Computed values

Crystal	Symmetry	Case	Functional	Computed band gap [eV]	measured
Ge2SSe	Pmc21, no. 26	freestanding sheet, 1 layer thick	HSE06@PBE	1.71	bulk Ge2SSe (alloy, Pnma): band gap 1.38 eV (polarised absorption and photoreflectance)
Si3H	-	freestanding sheet	PBEsol	1.00	-
KF	Fm-3m	(110) surface, 20.6 Å film	HSE06@PBE	6.68	bulk KF (Fm-3m): band gap 11.0 eV
Zn3CdTe4	P-43m	-	rSCAN	1.75	-
NbYO4	P2/c, no. 13	-	PBE	3.39	NbYO4 (C2/c): optical gap 4.3 eV (luminescence excitation spectrum)
1T-HfSe2	-	freestanding sheet, 4 ML	HSE06@PBE	1.11	bulk HfSe2 (CdI2 type, P-3m1): band gap 1.13 eV (indirect, optical absorption)
Si3GeSn2	I-4m2	-	PBE0@PBE	1.37	-
Bi3Sb3Se3Te2S4	-	freestanding sheet	r²SCAN	1.01	-
InGa	Pm-3m	(110) surface, 12.5 Å film	PBE	0.00	-
PdNi3GeSi3	Pm, no. 6	-	r²SCAN	0.00	-
wurtzite CdS	P63mc, no. 186	-	PBEsol+D3(BJ)	1.35	band gap 2.42 eV
pyrite-type PdSe2	-	(100)-oriented surface, film 9.3 angstroms in thickness	PBE	0.00	bulk PdSe2 (layered pentagonal, Pbca): band gap 0.49 eV (300 K, photoconductor spectral response)
zinc-blende InP	F-43m, no. 216	(110)-oriented surface, film 12.5 angstroms in thickness	HSE06@PBE	1.77	bulk InP (cubic (-43m), F-43m): band gap 1.35 eV
CdMgO2	P4/mmm, no. 123	-	HSE06@PBE	1.83	-
Ag2BC	P-6m2, no. 187	-	r²SCAN	0.00	-
rock-salt RbCl	-	(001)-oriented surface, film 16.7 angstroms in thickness	HSE06@PBE	6.03	bulk RbCl (Fm-3m): band gap 8.3 eV